First-principles data

compound  space group  system  measured  method  remark  result
Sc2TiN3  P-3m1  -  -  LAK  doubtful: it includes the strain energy of another functional's geometry  formation energy -2.0 eV/atom
Ti5Pd2NiSi8  Pm  -  -  DFT (PBEsol)  -  density of states within about 0.4 eV of the Fermi level 0.464 states/eV per atom
SrTaNO2  Pmc21  -1% uniaxial strain along [010]  unstrained SrTaNO2 (tetragonal perovskite, I4/mcm): band gap 2.1 eV (powder, diffuse reflectance)  WC  -  theoretical smallest direct gap 1.232 eV
ordered Zr4FeIn0.5Ga2.5  I4/mmm  -  -  PET-OMat-S (machine-learned potential)  doubtful: it relaxed to a cell whose proportions differ from the given one's by over 8%  formation energy -0.4 eV/atom